Simulation summary

We ran PET-MAD-S 1.6 (machine-learned potential) on wurtzite ZnO (+0.8% (0001) biaxial strain) and found that its average volume per atom is 11.9 Å3/atom. Experimentally, unstrained ZnO (P63mc) has a volume of 11.90 Å³/atom (293 K, diffraction).
We ran PET-OMAD-S (machine-learned potential) on InGaO2 [R-3m] and found that its average volume per atom is 12.7 Å3/atom.
When SnBr4 [I4/mmm] is calculated with PBE+D3(BJ), the average volume per atom is 31.8 Å3/atom. In the lab, SnBr4 (P21/c) shows a volume of 38.96 Å³/atom (diffraction).
We ran DFT (PBEsol) on silver subfluoride (Ag2F) [P-3m1] and found that its average volume per atom is 14.4 Å3/atom. Experiment gives Ag2F (P-3m1) a volume of 14.56 Å³/atom (diffraction).
We ran DFT (PBE) on chalcopyrite ZnSnAs2 and found that its average volume per atom is 26.3 Å3/atom. Measurements on it find a volume of 25.04 Å³/atom (diffraction).
We ran DFT (PBE) on VMoN2 [Imm2] and found that its average volume per atom is 9.4 Å3/atom.
We ran r2SCAN meta-GGA on B2AsSb [R3m] ([0001] axis strained uniaxially by +3%) and found that its average volume per atom is 16.3 Å3/atom.
When zinc-blende InP [F-43m] ([111] axis strained uniaxially by -1.2%) is calculated with DFT (PBE), the average volume per atom is 26.3 Å3/atom. When unstrained InP (F-43m) is measured, the volume is 25.41 Å³/atom (diffraction).
We ran PET-OMat-S (machine-learned potential) on NiCuRu [P3m1] and found that its average volume per atom is 12.3 Å3/atom.
We ran DFT (PBEsol) on zinc-blende ZnSe [F-43m] (-1% uniaxial strain along [111]) and found that its average volume per atom is 22.2 Å3/atom. When unstrained ZnSe (F-43m) is measured, the volume is 22.55 Å³/atom (diffraction).
We ran r2SCAN meta-GGA on TaTi2C3 [P-3m1] and found that its average volume per atom is 10.5 Å3/atom.
We ran DFT (PBE) on HfNbCN [P3m1] and found that its average volume per atom is 11.5 Å3/atom.